formula  symmetry  system  method  remark  result  measured
CrB-type YGe  Cmcm  -  PET-OMAD-S (machine-learned potential)  -  lowest q = 0 optical phonon frequency ν$_{opt}$ (minus sign if imaginary) 100.7 cm-1  -
MgCdPt2In2  P-4m2  -  r²SCAN  -  density of states within about 0.4 eV of the Fermi energy 0.408 states/eV per atom; highest phonon frequency at q = 0 for the cell used in the calculation 237.1 cm-1; E$_{mix}$ (ref. MgPtIn and CdPtIn, both F$\bar{4}$3m) -3.211 meV per atom  -
Bi₂Sb₂SSeTe₄  Cm  -  HSE06+D3(BJ)  -  calculated E$_{gap}$ 0.8 eV  -
LuSbO$_{4}$  Cmmm, orthorhombic  -  LDA  -  bulk modulus B 192 GPa  -
CdCaPH  P6$_{3}$mc, hexagonal  -  PBEsol  -  formation energy from the elements -0.6 eV per atom  -
AlIn$_{4}$Sb$_{5}$  Imm2, orthorhombic  -  PET-OMAD-S (machine-learned potential)  -  bulk modulus B 41 GPa  -
ZnBeSi$_{2}$SbP$_{3}$  P1, triclinic  -  LC-ωPBE  -  calculated E$_{gap}$ 5.7 eV  -
HfSr$_{2}$O$_{4}$  Pbam, orthorhombic  biaxially strained by -1.5% in the (001) plane  r²SCAN  -  V/N 15 Å3/atom  -
MgSiN$_{2}$  Cm, monoclinic  -  HSE06  -  calculated E$_{gap}$ 3.8 eV  MgSiN2 (wurtzite-type superstructure, orthorhombic, Pna21): band gap = 5.6 eV (powder, X-ray absorption and emission spectroscopy)
Si$_{9}$C  R3m, rhombohedral  -  SevenNet-l3i5 (machine-learned potential)  -  bulk modulus B 94 GPa  -
Al$_{2}$RhTi  P4/mmm, tetragonal  -  LDA  -  density of states within about 0.2 eV of the Fermi energy 0.654 states/eV per atom; average Fermi velocity 3.404 10⁵ m/s  -
cubic perovskite SrSiO$_{3}$  -  external pressure of 10 GPa  SG4  -  static dielectric constant 15  SrSiO3 (C2/c) at ambient pressure: static permittivity = 7 (approximate value)
Ru₂PtCuAl₄  C222  -  HSE12s  -  calculated E$_{gap}$ 0.0 eV  -
2-MnP$_{4}$  -  +2% biaxial strain in (010), no Poisson relaxation  HSE06  -  lowest q = 0 optical phonon frequency ν$_{opt}$ (minus sign if imaginary) 176.1 cm-1  -
LaPt2Ge2  I4/mmm  -  HSE12  -  density of states within about 0.2 eV of the Fermi energy 0.416 states/eV per atom  -
ZnSe  P4$_{2}$/mnm, tetragonal  -  r²SCAN  -  lowest q = 0 optical phonon frequency ν$_{opt}$ (minus sign if imaginary) 19.90 cm-1; relative permittivity ε$_{r}$ (electronic contribution, averaged over directions) 6.028; orientationally averaged refractive index in the long-wavelength limit 2.455; optical birefringence (extraordinary minus ordinary) 0.008  ZnSe (F-43m): refractive index = 2.43 (below the gap); ZnSe (phase not stated): electronic permittivity = 5.9 (optical dielectric constant)
TiHf$_{3}$CN$_{3}$  P3m1, trigonal  -  PBEsol  -  formation energy from the elements -1.5 eV per atom  -
CeCo2P2  I4/mmm  -  SevenNet-0 (machine-learned potential)  -  formation energy from the elements -1.0 eV per atom  -
SrZn2  I41/amd  -  MS1  -  V/N 25 Å3/atom  SrZn2 (Imma): volume = 24.28 Å³/atom (diffraction)
WZrSe$_{4}$  P2/m, monoclinic  using the ZrTiSe$_{4}$ cell parameters  HSE06  -  density of states within about 0.2 eV of the Fermi energy 0.597 states/eV per atom  -
anatase (TiO$_{2}$)  -  -0.8% uniaxial strain parallel to [001]  LDA  -  E(ε) − E(0) 0.237 meV per atom; applied uniaxial stress (σ > 0 for tension) -0.874 GPa  -
AgPtCa$_{6}$  Amm2, orthorhombic  +2.25% uniaxial strain parallel to [010]  rev-vdW-DF2  -  density of states within about 0.2 eV of the Fermi energy 0.724 states/eV per atom; E(ε) − E(0) 1.075 meV per atom; applied uniaxial stress (σ > 0 for tension) 0.547 GPa  -
GaHg$_{2}$NaTe$_{4}$  I$\bar{4}$2m, tetragonal  -  PBEsol  -  bulk modulus B 33 GPa  -
CaGe2O5  P-1  -2% biaxial strain in the (100) plane  HSE06  -  distance from Ge to its farthest first-shell neighbor 1.984 angstrom; strain perpendicular to the (100) plane 1.188 %  -
Au$_{2}$Cs$_{6}$IBr$_{3}$  C2, monoclinic  -  WC  doubtful  direction-averaged hole mass m$_{h}$ (harmonic mean) 1.775 m_0  -
SnMg$_{4}$Ge$_{3}$N$_{8}$  P1, triclinic  -  PBEsol  -  formation energy from the elements -0.6 eV per atom  -
RhCoCs$_{2}$S$_{4}$  Imm2, orthorhombic  -  r²SCAN  -  avg. distance from Rh to its 4 NNs 2.254 angstrom  -
RbSrIrH6  F-43m  -  SevenNet-l3i5 (machine-learned potential)  -  lowest q = 0 optical phonon frequency ν$_{opt}$ (minus sign if imaginary) 77.21 cm-1  -
Y4GaAs5  Imm2  -  optB88-vdW  -  electron effective mass 0.35 m_0  -
AlGa$_{4}$Sb$_{5}$  Imm2, orthorhombic  -  MN15-L  -  electron effective mass 0.14 m_0  -
GeSe  R$\bar{3}$m, rhombohedral  strained +2.4% in shear between [1$\bar{1}$00] and [11$\bar{2}$0]  rVV10  without LO-TO splitting  maximum zone-center phonon frequency (no LO-TO splitting) 239 cm-1  unstrained GeSe (gamma, hexagonal layered, P63mc): highest zone-centre phonon = 269 cm⁻¹ (Raman spectroscopy)
GaCsCl$_{3}$  P$\bar{1}$, triclinic  -  PBEsol  -  bulk modulus B 8 GPa  -